DFT results

| formula | symmetry | system | theory | remark | result | observed |
|---|---|---|---|---|---|---|
| arsenic triselenide | C2/m | - | PET-OMAD-S+D3(BJ) (machine-learned potential) | - | min. optical phonon freq. at Γ (imag. as negative) 60.68 cm-1 | - |
| RuNiSi4 | R-3m | - | MACE-MPA-0 (machine-learned potential) | - | min. optical phonon freq. at Γ (imag. as negative) 49.24 cm-1 | - |
| Pt3NiAl4 intermetallic | R3 | - | EAM (force field) | - | min. optical phonon freq. at Γ (imag. as negative) 51.95 cm-1 | - |
| indium gallium selenide InGaSe2 | P-6m2 | - | PBE+D3(BJ) | - | min. optical phonon freq. at Γ (imag. as negative) 11.50 cm-1 | - |
| indium monosulfide | C2/m | +3% biaxial (010) strain at constant perpendicular cell length | CHGNet 0.3.0+D3(BJ) (machine-learned potential) | doubtful: it relaxed to a cell whose proportions differ from the given one's by over 8% | min. optical phonon freq. at Γ (imag. as negative) 25.22 cm-1 | - |
| rhombohedral perovskite lanthanum aluminate | - | - | GGA-PBEsol | - | min. optical phonon freq. at Γ (imag. as negative) 25.86 cm-1; average high-frequency dielectric constant 4.756; n_avg (long-wavelength limit, mean over directions) 2.181; Δn (n_e − n_o) -0.019 | electronic permittivity 4.51 (perovskite, single crystal, FTIR reflectivity with factorized TO-LO fit), refractive index 2 (single crystal, at 611 nm) |
| CoAs6Te2 | P-62m | - | r²SCAN | - | min. optical phonon freq. at Γ (imag. as negative) -110.0 cm-1 | - |
| germanium dioxide | C222_1 | - | GGA-PBE | - | min. optical phonon freq. at Γ (imag. as negative) -79.05 cm-1 | - |